compound & space group & system & method & volume [Å³/atom] & experiment \\
\hline
SrS2 & #139 & - & WC & 25 & - \\
cubic CsHgCl3 & Pm-3m & -1.5% uniaxial strain along [110] & PBE & 31 & unstrained CsHgCl3 (Pm-3m): volume = 32.20 Å³/atom (diffraction) \\
BAlAsSb & #25 & +0.5% uniaxial strain along [010] & PET-OMAD-S (machine-learned potential) & 20 & - \\
4H-SiC & - & +0.75% biaxial strain in the (0001) plane & GFN1-xTB (tight binding) & 11 & unstrained SiC (R3m): volume = 10.36 Å³/atom (diffraction) \\
alpha-quartz SiO2 & #154 & - & PBEsol & 13 & volume = 12.55 Å³/atom (diffraction) \\
Zr2TiPtSi4 & #6 & +2% biaxial strain in the (001) plane & r2SCAN & 17 & - \\
Ga4SbP4As & R3m & - & PET-MAD-S 1.6 (machine-learned potential) & 23 & - \\
MnFeCo3Ni3 & P-4m2 & - & PBE & 11 & - \\
VTaCSi & #160 & +1.2% biaxial strain in the (0001) plane & PBE & 13 & - \\
Zr5Co4Ni & P4/mmm & - & PBE & 16 & - \\
Ga3AlN2P2 & #156 & -2% biaxial strain in the (11-20) plane & PET-OMat-S (machine-learned potential) & 16 & - \\
ZrN & #194 & - & LDA & 12 & ZrN (Fm-3m): volume = 11.99 Å³/atom (diffraction) \\